Calculated properties

HSEsol gives CCdMoNb [P-3m1] a density of states within about 0.2 eV of the Fermi level of 0.439 states/eV per atom.
B3PW91 predicts that B₃N₄Sc [Amm2] (Imm2 configuration) (remark: doubtful: a label or description may not fit the structure that was computed) has an extinction coefficient at 193 nm of 1.051.
PBEsol+DMFT gives Cl₆MnTi [R-3] (sheared by +1.12% between the [11-20] and [0001] axes) a largest lasting moment of a d shell in the paramagnet of 4.849 μB and a largest instantaneous moment of a d shell of 4.865 μB.
PET-MAD-S 1.6 (machine-learned potential) predicts that Se₂SnTe₄Zn₅ [P3m1] has an energy of formation of -0.55 eV per atom.
HSE06 predicts that Al₉NiRu₂Ta₄ [P4mm] (-1.5% (001) biaxial strain) has a calculated band gap of 0.00 eV.
rev-vdW-DF2 predicts that MnO₈Rh₃ [R-3m] has a density of 5.973 g/cm³, a mean distance to the nearest neighbour of 1.948 Å, a lattice constant a of 6.034 Å, a lattice constant c of 13.00 Å and a mean distance from the Rh site to its 6 nearest neighbours of 1.997 Å.
SevenNet-0+D3(BJ) (machine-learned potential) predicts that C₄H₆N₂S₂Pb [Pmmn] has a lowest optical phonon at the zone centre (negative if imaginary) of -86.58 cm⁻¹.
PBEsol gives Nb6IrCo [I4/mmm] a volume of 16.2 Å³ per atom.
SevenNet-0 (machine-learned potential) predicts that Bi₂ClHoO₄ [P4/mmm] has a volume of 17.2 Å³ per atom. In the lab, it shows a volume of 16.46 Å³/atom (diffraction).
PET-MAD-S 1.6 (machine-learned potential) predicts that Li₂MgPbS₄ [I-4] has a lowest optical phonon at the zone centre (negative if imaginary) of 102.4 cm⁻¹.
SevenNet-l3i5 (machine-learned potential) predicts that Br₆ScTi [R-3] has a volume of 29.2 Å³ per atom.
HSEsol predicts that Ni₄PdTi [F-43m] (+2.4% [001] uniaxial strain) has a density of states within about 0.2 eV of the Fermi level of 0.417 states/eV per atom.
PBEsol gives Al₃CoIrNiZr₃ [P-6] (+3.6% (0001) biaxial strain) a volume of 16.2 Å³ per atom.
PBEsol gives Ag₃Zn₄ [I4/mmm] a density of states within about 0.2 eV of the Fermi level of 0.224 states/eV per atom.
r2SCAN predicts that Ag₃Al₅IrRu [Cm] has a mean distance from the Ag site to its first shell of neighbours of 2.800 Å.
r2SCAN gives AgIn₃Ni₈ [R3m] (at p = 7.5 GPa) a change in volume of -4.135 %.
PBEsol gives CoInMn₂ [F-43m] (+2.4% (001) biaxial strain) (remark: doubtful) a volume of 13.5 Å³ per atom.
r2SCAN gives AlGa₆P₆Sb [R3m] a volume of 21.4 Å³ per atom.
r2SCAN gives AsBiN₂Sr₆ [Fm-3m] a density of 5.047 g/cm³, a mean distance to the nearest neighbour of 2.796 Å, a lattice constant a of 10.33 Å and a mean distance from the As site to its 12 nearest neighbours of 3.652 Å.
PBEsol gives Lu₃Pb₇ [Cmmm] a shear modulus (Hill average) of 20.95 GPa, a Young's modulus (Hill average) of 56.08 GPa, a Poisson's ratio (Hill average) of 0.338, a longitudinal speed of sound in a polycrystal of 2.649 km/s, a transverse speed of sound in a polycrystal of 1.310 km/s and an elastic Debye temperature of 146.2 K.
PBEsol+DMFT predicts that CrN [I4/mmm] (-2% (110) biaxial strain) has a largest lasting moment of a d shell in the paramagnet of 2.709 μB and a largest instantaneous moment of a d shell of 2.948 μB.
rSCAN gives N₂VZr [P3m1] (-1% (0001) biaxial strain) a calculated band gap of 0.00 eV.
HSE06 predicts that PdCr2Te4 [C2/m] (on the lattice of PdTi2Te4) has a calculated band gap of 0.00 eV.
PBEsol predicts that Al₂C₂CrZr₃ [P-3m1] (constrained to the Zr₃NbAl₂C₂ lattice) has a net moment of 0.02 μB per atom.
rev-vdW-DF2 gives MoSe₂ [P-6m2] a mean electron mass of 0.59 electron masses. As measured, MoSe2 (P63/mmc) has an electron mass of 0.8 m_e (monolayer).
HSE06 gives BiPSr₂Zn [Cmc2₁] (at p = 8 GPa) a calculated band gap of 0.34 eV.
WC predicts that ErAuAg [I4mm] has a density of states within about 0.2 eV of the Fermi level of 6.153 states/eV per atom, a mean Fermi velocity of 0.475 10⁵ m/s, a spin polarisation near the Fermi level of -93.49 % and a largest spin moment on one atom of 2.502 μB.
LDA predicts that SeTe₂ [R3m] (at p = 1.5 GPa) has a volume of 27.4 Å³ per atom.
TASK predicts that Mg₂O₆SbY [R3] has a mean electron mass of 0.62 electron masses.
optPBE-vdW predicts that Li₄H₁₆As₃PC₄O₁₂ [P1] (remark: doubtful: it includes the strain energy of another functional's geometry) has an energy of formation of -1.06 eV per atom.
PBEsol+DMFT gives Au₃CuIn₃Ni₃ [P3m1] a largest lasting moment of a d shell in the paramagnet of 0.153 μB, a largest instantaneous moment of a d shell of 0.981 μB and a mass enhancement of the quasiparticles of 1.364.
PBEsol predicts that Al₃As₅BGa [R3m] (R3m configuration, 7% heteroatomic pairs) has an energy of formation of -0.19 eV per atom.